Within GGA-PBE, L12 Ni₃Fe is found to have a density of 8.665 g/cm³, a mean distance to the nearest neighbour of 2.505 Å, a lattice constant a of 3.542 Å and a shortest distance from Ni to another atom of 2.505 Å. As measured, it has a = 3.552 Å (ordered Cu3Au type).
γ-Nb4N3 in I4/mmm (+3% biaxial strain in the (001) plane) was studied in PW91, where its density of states within about 0.2 eV of the Fermi level equals 0.432 states/eV per atom.
Within GLLB-SC, TlBiBr₄ in Cmmm is found to have a hole mass (harmonic mean over directions) of 0.560 m_e.
LuMnNi4In2 in R-3m (+0.8% biaxial strain in the (0001) plane) was studied in PET-OMat-S (machine-learned potential), where its energy relative to the unstrained cell equals 1.271 meV/atom and its mean in-plane stress, positive in tension equals 1.669 GPa.
RuTaTe₄ in P2/m was studied in rev-vdW-DF2, where its density of states within about 0.2 eV of the Fermi level equals 0.458 states/eV per atom.
Within LDA, AuCu2 in P-3m1 (-1% uniaxial strain along [0001]) is found to have a density of states within about 0.2 eV of the Fermi level of 0.287 states/eV per atom, a mean Fermi velocity of 10.63 10⁵ m/s, an energy relative to the unstrained cell of 0.864 meV/atom and a uniaxial stress, positive in tension of -2.014 GPa.
δ′-dititanium nitride in I4₁/amd (-1.5% biaxial strain in the (100) plane, other dimensions held) was studied in LDA, where its density of states within about 0.2 eV of the Fermi level equals 0.436 states/eV per atom.
Within GGA-PBEsol, TiAl3 in Pmm2 is found to have a density of states within about 0.2 eV of the Fermi level of 0.663 states/eV per atom, a shear modulus (Hill average) of 67.12 GPa, a Young's modulus (Hill average) of 165.8 GPa, an energy relative to the I4/mmm structure of 159.9 meV/atom, a Poisson's ratio (Hill average) of 0.235 and a longitudinal speed of sound in a polycrystal of 7.590 km/s. In experiments on TiAl3 (I4/mmm), the Poisson's ratio is 0.18. In experiments on TiAl3 (tI8, I4/mmm), the shear modulus is 93 GPa (polycrystal, average of single-crystal constants). In experiments on TiAl3 (I4/mmm), the Young's modulus is 220 GPa (nanoindentation).
Within SCAN, Y₃GaAs₄ in P3m1 (at 8 GPa) is found to have a volume of 25.8 Å³ per atom.
BaSrCdAs₂ in P3m1 was studied in GGA-PBE, where its calculated band gap equals 0.00 eV.
ordered Ge₀.₅Si₀.₅O₂ in F4̄3m was studied in PET-OMat-S (machine-learned potential), where its lowest optical phonon at the zone centre (negative if imaginary) equals -116.5 cm⁻¹.
Mg4SnSiO8 in P2/m was studied in MACE-MPA-0 (machine-learned potential) (remark: without LO-TO splitting), where its highest zone-center phonon frequency equals 772 cm⁻¹.
alpha-dicobalt silicide (spins ferromagnetic) was studied in LDA (remark: doubtful: it includes the strain energy of another functional's geometry), where its formation energy equals -0.45 eV per atom. Experimentally, Co2Si (Pnma) has a formation enthalpy of -117.2 kJ/mol (298 K).
Within r²SCAN, LaHO2 in P21/m (-4.5% biaxial strain in the (001) plane) is found to have a longest distance from H to its first shell of neighbours of 0.966 Å and a strain normal to the (001) plane of 3.823 %.
Within GGA-PBE, LuScTa2Se8 in Cm is found to have a lattice constant a of 19.30 Å, a lattice constant b of 5.021 Å, a lattice constant c of 6.853 Å, a density of 6.078 g/cm³, a mean distance to the nearest neighbour of 2.526 Å and a β of the conventional cell of 93.29 °.
perovskite barium zirconium trisulfide in Pnma was studied in r²SCAN, where its lowest optical phonon at the zone centre (negative if imaginary) equals 50.37 cm⁻¹.
Within GGA-PBE, HfZr3O8 in Amm2 (-1% biaxial strain in the (001) plane) is found to have a lattice constant a of 3.572 Å, a lattice constant b of 7.145 Å, a lattice constant c of 10.56 Å, a density of 7.148 g/cm³, a mean distance to the nearest neighbour of 2.062 Å and a shortest distance from Zr to its first shell of neighbours of 2.061 Å.
Within HSE, a 2D form of ZnSnS₂ (remark: doubtful) is found to have an electron affinity of 4.17 eV.
Within rev-vdW-DF2, MoCl₆ in Im3̄m is found to have a volume of 34.0 Å³ per atom.
Within rev-vdW-DF2, Pb2SSe in R-3m is found to have a volume of 27.9 Å³ per atom.
Within WC, BaCoSO in Cmcm (+2% biaxial strain in the (100) plane) is found to have a density of states within about 0.2 eV of the Fermi level of 0.563 states/eV per atom, a spin polarisation near the Fermi level of -89.39 % and a largest spin moment on one atom of 2.384 μB. In the lab, BaCoSO (Cmcm) shows an ordered moment of 2.75 μB (for Co, at 3.5 K, by neutron diffraction, on a powder).
hcp copper (+0.8% biaxial strain in the (0001) plane) was studied in MEAM (force field), where its volume equals 11.9 Å³ per atom. Experimentally, unstrained Cu (Fm-3m) has a volume of 11.83 Å³/atom (diffraction).
Within r²SCAN, HfTaC2 in P4/mmm is found to have a volume of 11.8 Å³ per atom.
Within GGA-PBE, cubic strontium tin oxide in Pm3̄m (+1% uniaxial strain along [001]) is found to have a volume of 14.0 Å³ per atom. Experiment gives unstrained SrSnO3 (Pnma) a volume of 13.07 Å³/atom (diffraction).